Calculated properties

When Sr substituting for Ti in AlB2-type TiB2 (space group P6/mmm) (1 in 8) is calculated with rMS-RPBEl (remark: doubtful: it includes the strain energy of another functional's geometry), the substitutional energy is 7.09 eV.
When a neutral Sn vacancy in Pd5AgSn3 (space group P63/mcm) (36-atom cell) is calculated with TM, the DOS within ~0.4 eV of E<sub>F</sub> is 0.429 states/eV per atom.
We ran DFT-LDA on Ga12Sn3Sb6Te2S (space group Fmm2) (remark: doubtful: it includes the strain energy of another functional's geometry) and found that its formation energy per atom is -0.12 eV per atom.
We ran HSE12s on the (11-20) face of trigonal Li<sub>2</sub>TiN<sub>2</sub> (lithium titanium nitride) (space group P-3m1) (7.6 Å film) and found that its ionization energy is 4.32 eV.
When arsenic replacing nitrogen in tetragonal Ga<sub>2</sub>NP (space group P-4m2) (1 in 8) is calculated with r²SCAN, the calculated widest band gap in the vicinity of the Fermi level is 0.884 eV and the calculated ε(lowest unoccupied) − ε(highest occupied) is 0.884 eV.
We ran rVV10 on a two-dimensional crystal of rhombohedral VMn<sub>3</sub>Te<sub>8</sub> (vanadium manganese telluride) (space group R-3m) (1 layer) and found that its DOS within ~0.2 eV of E<sub>F</sub> is 0.551 states/eV per atom, its degree of spin polarisation around E<sub>F</sub> is 35.31 % and its largest on-site spin moment is 3.046 Bohr magnetons.
We ran HSE on Rh substituting for Cu in chalcopyrite CuGaSe2 (space group I-42d) (1 in 8) and found that its calculated widest band gap in the vicinity of the Fermi level is 0.528 eV, its calculated ε(lowest unoccupied) − ε(highest occupied) is 0.000 eV, its net spin magnetization integrated over the cell is 2 Bohr magnetons and its largest on-site spin moment is 1.296 Bohr magnetons. In experiments on undoped CuGaSe2 (chalcopyrite, I-42d), the band gap is 1.68 eV.
When the (110) face of Heusler InPd<sub>2</sub>Ti (9.0 Å film) is calculated with HISS+SOC, the DOS within ~0.2 eV of E<sub>F</sub> is 0.468 states/eV per atom.
When a sheet of MoSSe (space group R3m) (1 layer) is calculated with HISS, the calculated electronic band gap is 2.20 eV. As measured, MoSSe (P3m1) has an optical gap of 1.78 eV (film, 1 layer, 0 K, photoluminescence of the neutral exciton).
We ran vdW-DF2 on a neutral sulfur vacancy (next to 1 Sn and 2 W) in a sheet of SnWMoS<sub>6</sub> (tin tungsten molybdenum sulfide) (27-atom cell) and found that its electron affinity (EA) is 5.27 eV.
When the (10-10) face of hexagonal Ni<sub>2</sub>AuIn intermetallic (space group P6mm) (5.8 Å film) is calculated with HSEsol (remark: doubtful: it includes the strain energy of another functional's geometry), the γ<sub>surf</sub> is 1.35 J m-2.
When the (001) surface of Ca8Mg2Rh (space group C2/m) (13.4 Å film) is calculated with HSE, the work function is 2.89 eV.